Q: What does Tersoff (force field) give for wurtzite Si$_{0.5}$Ge$_{0.5}$ (-1% uniaxial strain along [1-100])?
A: The cell volume per atom is 21.2 Å³ per atom.

Task: estimate the PBE+D3(BJ) result for ordered SnS$_{1.5}$Se$_{0.5}$ (#156) (at 1 GPa).
Answer: cell volume per atom 22.6 Å³ per atom

Q: What does MACE-MPA-0 (machine-learned potential) give for BiAlSe3 (R3c)?
A: The cell volume per atom is 25.7 Å³ per atom.

Q: What does r2SCAN meta-GGA give for MgZnO2 (P3m1)?
A: The cell volume per atom is 11.8 Å³ per atom.

Q: What does DFT (PBEsol) give for HfMoS5 (I4mm)?
A: The cell volume per atom is 34.0 Å³ per atom.

Task: estimate the r2SCAN meta-GGA result for SrIn2As2 (P63/mmc) (-3.6% uniaxial strain along [11-20]).
Answer: cell volume per atom 28.0 Å³ per atom

Q: What does DFT-LDA give for Sn4SSeTe2 (Pm)?
A: The cell volume per atom is 27.3 Å³ per atom.

Q: What does DFT (PBE) give for ordered W$_{0.5}$Mo$_{0.5}$ (#166)?
A: The cell volume per atom is 16.3 Å³ per atom.

Task: estimate the DFT (PBE) result for ZnAl$_6$SnN$_8$ (zinc aluminum tin nitride) (#6).
Answer: cell volume per atom 11.4 Å³ per atom

Task: estimate the MACE-MPA-0 (machine-learned potential) result for Ba$_3$Ti$_2$SnO$_9$ (barium titanium tin oxide) (#25) (+3% uniaxial strain along [010]).
Answer: cell volume per atom 14.0 Å³ per atom

Q: What does GFN1-xTB (tight binding) give for Mo$_3$SnS$_8$ (molybdenum tin sulfide) (#187) (remark: doubtful: it relaxed to a cell whose proportions differ from the given one's by over 8%)?
A: The cell volume per atom is 17.5 Å³ per atom.

Task: estimate the SevenNet-l3i5 (machine-learned potential) result for HfTaTi2O8 (Cmmm).
Answer: cell volume per atom 11.6 Å³ per atom

Task: estimate the DFT (PBE) result for intermetallic Ta$_2$IrAl (#47).
Answer: cell volume per atom 16.4 Å³ per atom

Q: What does revPBE give for α-NiS?
A: The cell volume per atom is 13.6 Å³ per atom.
In the lab, it shows a volume of 13.60 Å³/atom (diffraction).

Task: estimate the rev-vdW-DF2 result for Ge$_4$S$_2$SeTe (#6) (-1% biaxial strain in the (001) plane).
Answer: cell volume per atom 23.3 Å³ per atom

Q: What does DFT-LDA give for HfVO$_4$ (hafnium vanadium oxide) (#119) (started as Imm2)?
A: The cell volume per atom is 11.9 Å³ per atom.